NZP-type RbTi₂(PO₄)₃ / optB86b-vdW, Reuss's bound, as under hydrostatic pressure / bulk modulus K 114 GPa [measured: bulk modulus 104 GPa (R-3c, single crystal, high-pressure single-crystal XRD)]
CrP₄ (chromium tetraphosphide) in C2/c / r²SCAN+D3 / cell parameter a 5.163 Å / unit-cell parameter b 10.767 Å / cell parameter along the c axis 5.841 Å / β 110.94 deg [measured: a = 5.191, b = 10.76, c = 5.771 Å (on the paper's own axes)]
monoclinic B2S3 in P21/c / DFT-PBE (remark: it relaxed far from the starting structure) / V/N 26.7 Å³ per atom [measured: volume 20.04 Å³/atom (diffraction)]
LiSrAl₃N₄ (strontium lithium nitridoaluminate) in P1̄ / DFT-PBE / E_form -1.14 eV atom⁻¹
Co3O4 in Fd-3m / DFT (r2SCAN) / aggregate shear modulus 89.5 GPa / E_iso 238 GPa / Poisson's ratio of a randomly oriented polycrystal 0.328 / elastic constant C11 318 GPa / elastic constant C12 186 GPa / elastic constant C13 186 GPa [measured: shear modulus 83.7 GPa (polycrystal, 295 K, resonant ultrasound spectroscopy), Young's modulus 219 GPa (polycrystal, 295 K, resonant ultrasound spectroscopy), Poisson's ratio 0.308 (polycrystal, 295 K, resonant ultrasound spectroscopy)]
rutile iron(II) fluoride in P4₂/mnm / DFT-PBE (remark: in its own antiferromagnetic order) / net magnetization 0.00 μB/atom [measured: FeF2 (amorphous): saturation moment per atom 1.3 μB (film, approximate; saturated at high field, below 21 K, magnetization)]
Ca3Al2Si3O12 in Ia-3d / r²SCAN+rVV10 / cell parameter a 11.816 Å [measured: a = 11.851 Å (garnet, 298 K, X-ray diffraction)]
MnP-type iridium monosilicide / vdW-DF2 / net magnetization 0.00 μB/atom
Cs3Nb2AsSe11 in Cc / r²SCAN+rVV10 / V/N 31.2 Å³ per atom [measured: volume 31.08 Å³/atom (diffraction)]
1T-zirconium disulfide in P3̄m1, after r2SCAN+rVV10 structural relaxation / DD-RSH-CAM with spin-orbit coupling / computed direct band gap 2.57 eV
wurtzite CdS in P63mc / r²SCAN+D4 / cell parameter a 4.149 Å / cell parameter along the c axis 6.737 Å [measured: a = 4.136, c = 6.714 Å (hexagonal, 300 K)]
cubic scandium oxide, r2SCAN-optimized structure / G0W0 from HSE06 / computed energy gap 7.01 eV [measured: band gap 6.0 eV (cubic)]
CsCl-type YRh / vdW-DF2 / E_form -0.99 eV atom⁻¹ [measured: formation enthalpy -152 kJ/mol]
AlB2-type TiB2 in P6/mmm / hybrid DFT (HSE06) / aggregate shear modulus 280 GPa / E_iso 626 GPa / Poisson's ratio of a randomly oriented polycrystal 0.119 / elastic constant C11 707 GPa / elastic constant C12 71.4 GPa / elastic constant C13 109 GPa [measured: shear modulus 262.6 GPa (single crystal, 300 K, rectangular parallelepiped resonance), Young's modulus 570 GPa (ceramic, commercial tile, manufacturer's static value), Poisson's ratio 0.11 (AlB2 type), C11 690 GPa (single crystal), C12 48 GPa (single crystal, dynamic resonance), C13 95.25 GPa (single crystal, 300 K)]
CaI₂ (calcium iodide) in P3̄m1, after r2SCAN+rVV10 structural relaxation / HSE06 with spin-orbit coupling / computed energy gap 4.24 eV [measured: band gap 6.0 eV]
Bi₂Ge₃O₉ in P6₃/m / DFT (r2SCAN) / elastic constant C33 77.3 GPa / elastic constant C44 30.1 GPa / elastic constant C66 46.5 GPa